AlCl3 [C2/m] was studied in LDA, where its hole eff. mass (directional harmonic avg.) equals 1.524 mₑ.
Within HSE06@PBE, AlAs ((001) biaxial strain, ε_∥ = +2.25%, ε_⊥ = 0) is found to have a calculated E_g of 2.0 eV. In experiments on unstrained AlAs (cubic, F-43m), the band gap is 2.16 eV (indirect).
Within PBE+D3(BJ), 1T-PtSe2 [P-3m1] (+2.4% uniaxial strain along [1-100], other dimensions held) is found to have a lowest zone-centre optic mode frequency (negative when imaginary) of 151.4 cm^-1.
C3Si [No. 115] was studied in Tersoff (force field), where its V/N equals 9 Å³ per atom.
Within PET-OMat-S (machine-learned potential), InGa2Al5N8 [No. 111] is found to have a lowest zone-centre optic mode frequency (negative when imaginary) of 138.9 cm^-1.
AgInSeS [No. 24] (in the unit cell of AgGaSeS) was studied in LAK, where its hole eff. mass (directional harmonic avg.) equals 0.440 mₑ.
Li3In [No. 225] was studied in MACE-MPA-0 (machine-learned potential), where its V/N equals 19 Å³ per atom.
Within PBE, CaNi2Si2 [No. 139] is found to have an electronic density of states near the Fermi level (within about 0.2 eV) of 0.591 states/eV per atom, a Drude plasma energy ħω_p averaged over directions of 5.302 eV, an ω_p (basal plane) of 5.303 eV, a ħω_p,c of 5.300 eV, a direction-averaged ρλ of 9.607 10⁻¹⁶ Ω m² and an ab-plane ρ × λ of 8.943 10⁻¹⁶ Ω m².
Sr3AlNbO7 [I4mm] (+0.5% biaxial strain in the (001) plane) was studied in PBEsol, where its V/N equals 13 Å³ per atom.
Within PBE+D3, CuInTe2 [No. 122] (remark: doubtful: the gap is so narrow that the bands may be crossed or inverted) is found to have a calculated E_g of 0.1 eV. In experiments on it, the band gap is 0.95 eV.
Within PET-OMAD-S (machine-learned potential), MgHgSe2 [No. 115] is found to have a C44 of 19.88 GPa, an isotropic Poisson ratio (VRH) of 0.372, a longitudinal sound speed in the polycrystalline material of 3.355 km/s, a transverse sound velocity v_t of the polycrystalline aggregate of 1.516 km/s and a Debye temperature derived from elastic moduli of 168.8 K.
GeHf3O8 [No. 38] was studied in PBE, where its V/N equals 12 Å³ per atom.
ZnSiCl6 [No. 148] was studied in PBE, where its density ρ equals 2.950 g/cm3, its mean nearest-neighbour distance equals 2.278 angstrom, its lattice parameter a equals 6.076 angstrom, its c lattice constant equals 16.17 angstrom and its Si-site bond length averaged over the 6 nearest neighbours equals 2.243 angstrom.
Within r2SCAN, Mg4S3Te [No. 6] (ε = +2.25% along [010], all other strain components zero) is found to have a hole eff. mass (directional harmonic avg.) of 0.740 mₑ, an E_strained − E_unstrained of 3.165 meV atom⁻¹ and a uniaxial stress (tension positive) of 1.774 GPa.
MgZn5O6 [Cm] (-3% uniaxial strain along [100], other dimensions held) was studied in PBEsol, where its calculated minimum vertical band gap equals 1.119 eV.
clausthalite (PbSe) was studied in PBE (remark: without LO-TO splitting), where its top zone-centre optical mode equals 33 cm^-1. Experimentally, it has a zone-centre TO phonon of 5.4 meV (far-infrared reflection).
Within RPBE, WSiO4 [F-43m] is found to have an electronic density of states near the Fermi level (within about 0.2 eV) of 0.900 states/eV per atom.
Within MACE-MPA-0 (machine-learned potential), W3Re [No. 71] is found to have a V/N of 16 Å³ per atom.
Cu4OCl2 [No. 139] (P = 3 GPa) was studied in GFN1-xTB (tight binding) (remark: doubtful: it relaxed to a cell whose proportions differ from the given one's by over 8%), where its calculated E_g equals 0.4 eV.
Within PBEsol, IrCo2Cu2Al10 [No. 99] (biaxial ε_∥ = +1%, (001) plane) is found to have a lattice parameter a of 4.215 angstrom, a c lattice constant of 13.32 angstrom, a density ρ of 4.959 g/cm3, a mean nearest-neighbour distance of 2.476 angstrom, a shortest Cu–neighbor distance in the first coordination shell of 2.497 angstrom and a longest center-to-vertex distance in the Cu coordination polyhedron of 2.726 angstrom.
Within EAM (force field), L21 ZrCu2Al (remark: without LO-TO splitting) is found to have a top zone-centre optical mode of 232 cm^-1.
Sc2O2Se [No. 139] (P = 10 GPa) was studied in mBJ, where its calculated minimum vertical band gap equals 3.026 eV.
Within revTPSS, Zr2Ti3 [No. 166] is found to have an electronic density of states near the Fermi level (within about 0.2 eV) of 1.852 states/eV per atom.
BN [Fmm2] (+0.75% biaxial strain in the (010) plane) was studied in LDA, where its E_strained − E_unstrained equals 3.362 meV atom⁻¹ and its mean in-plane stress (negative in compression) equals 7.970 GPa.